First-principles data

| Crystal | Symmetry | Case | experimental value | Theory | Remark | Average volume per atom [Å³/atom] |
|---|---|---|---|---|---|---|
| TlCdFBr2 | P21/m | -0.5% biaxial strain in the (001) plane | - | rVV10 | - | 27.1 |
| CuAu-ordered AlGaN₂ | - | P = 3 GPa | - | WC | - | 10.9 |
| Sc2HgAl | P4/mmm | - | - | PBEsol | - | 19.9 |
| TlRb₂CsCl₆ | R3 | - | - | PBEsol | - | 36.5 |
| Al₆Ru₃Ti₂Hf | Imm2 | - | - | PET-MAD-S 1.6 (machine-learned potential) | - | 14.9 |
| AgCaO₂ | C2/m | - | - | MACE-MPA-0 (machine-learned potential) | doubtful | 13.8 |
| tin | C2/m | - | Sn (I41/amd): volume 27.05 Å³/atom (diffraction) | PBEsol | - | 36.3 |
| AgZn₂CoMg₂ | C2/m | - | - | PET-OMat-S (machine-learned potential) | - | 16.3 |
| Cr₃V | Fm3̄m | - | - | vdW-DF2 | - | 12.5 |
| PtSnZrS₆ | P3m1 | - | - | rVV10 | - | 21.9 |
| Eu₂O₂Se | P3̄m1 | under uniaxial strain of -2% in the [112̄0] direction | - | PBEsol | - | 17.8 |
| Au₂Pt | P3̄m1 | - | - | r2SCAN+SOC | - | 16.6 |
| LuSbI₆ | C2 | -1% isotropic strain within the (001) plane | - | r2SCAN+D3(BJ) | - | 41.3 |
| HfSn2C3 | P3m1 | - | - | MACE-MPA-0 (machine-learned potential) | - | 16.1 |
| Al₄Ga₃As₇ | I4̄m2 | - | - | PBEsol | - | 22.8 |
| SnTi₂ | P6₃/mmc | P = 12 GPa | SnTi2 (P63/mmc) at ambient pressure: volume 17.81 Å³/atom (diffraction) | r2SCAN | - | 16.7 |